compound & space group & system & functional & volume [Å³/atom] & observed \\
\hline
rhombohedral In3Al2As4Sb & R3m, #160 & - & PBEsol & 27.2 & - \\
orthorhombic ZnGeN2 & - & uniaxial strain ε = -2% along [100] & PET-MAD-S 1.6 (machine-learned potential) & 11.2 & unstrained ZnGeN2 (Pna21): volume 11.40 Å³/atom (diffraction) \\
orthorhombic Hf2BC & Amm2, #38 & - & N12 & 11.8 & - \\
rock salt HfC & Fm-3m, #225 & - & WC & 12.3 & - \\
rhombohedral TlPF6 & R-3m, #166 & +1.6% biaxial strain parallel to (0001) & optB88-vdW & 15.3 & unstrained TlPF6 (Pa-3): volume 15.64 Å³/atom (diffraction) \\
NiAs-type NbS & - & - & rMS-RPBEl & 15.5 & volume 15.42 Å³/atom (diffraction) \\
trigonal GaSb3N3As & P3m1, #156 & - & HSE06 & 20.7 & - \\
monoclinic ordered AuBr1.5Cl0.5 & Pm, #6 & 8 GPa & LDA & 19.9 & - \\
orthorhombic ordered W0.5Mo0.5Rh & Pmmm, #47 & - & rev-vdW-DF2 & 14.6 & - \\
orthorhombic ScZrCo2 & Cmmm, #65 & - & PBEsol & 15.2 & - \\
rhombohedral In2GaAlSb4 & R3m, #160 & - & SevenNet-l3i5 (machine-learned potential) & 33.2 & - \\
V4CN3 & P2/m & - & HSE12 & 8.3 & - \\
D022 TaNi3 & I4/mmm, #139 & -3.6% biaxial strain parallel to (001) & BEEF-vdW & 12.0 & unstrained TaNi3 (I4/mmm): volume 12.26 Å³/atom (diffraction) \\
rhombohedral V2IrC & R3m, #160 & - & HSE06 & 11.2 & - \\
trigonal Mg2Pd3Ga & P-3m1, #164 & - & optB88-vdW & 15.5 & - \\
trigonal MoVS2Se2 & P3m1, #156 & 3 GPa & HSE06+D3(BJ) & 16.8 & - \\
rhombohedral CoPt3Al4 & R3, #146 & - & PBEsol & 13.8 & - \\
Ag2UO4 & I4/mmm & - & MACE-MPA-0 (machine-learned potential) & 16.3 & - \\
orthorhombic SrAuP & Cmcm, #63 & - & HSE06 & 23.1 & - \\
tetragonal Mg4Cu3In & P4/mmm, #123 & - & r²SCAN+D3(BJ) & 16.4 & - \\
CdZn3Te2S2 & Amm2 & - & PBEsol & 24.7 & - \\
cubic Ra2MgSeO6 & Fm-3m, #225 & - & HSE06 & 13.3 & - \\
Mg3ZnSeTe3 & Cm & - & HSE06 & 30.7 & - \\
orthorhombic In4AlAs2Sb3 & Imm2, #44 & - & LDA & 30.0 & - \\
KBaSrLa3Ca6 & I4mm & - & r²SCAN+rVV10+SOC & 45.6 & - \\
orthorhombic LiC2N3 & Cmcm, #63 & - & MACE-MPA-0+D3(BJ) (machine-learned potential) & 11.8 & - \\
Cd3HgSTe3 & P3m1 & -1.5% uniaxial strain along [11-20] & SOGGA11 & 35.4 & - \\
L12 TiPd3 & - & - & HSE06 & 14.7 & volume 13.94 Å³/atom (diffraction) \\
rhombohedral Tl2Ga2AlN5 & R3m, #160 & - & PET-OMAD-S (machine-learned potential) & 13.4 & - \\
orthorhombic Ta2O5 & Pmmn, #59 & 5 GPa & PBEsol & 13.5 & Ta2O5 (Pmmm) at ambient pressure: volume 12.73 Å³/atom (diffraction) \\
orthorhombic SrRuNi & Imma, #74 & - & HISS & 17.8 & - \\
monoclinic Rb2NaTlI4 & P2/m, #10 & - & HSE06 & 45.5 & - \\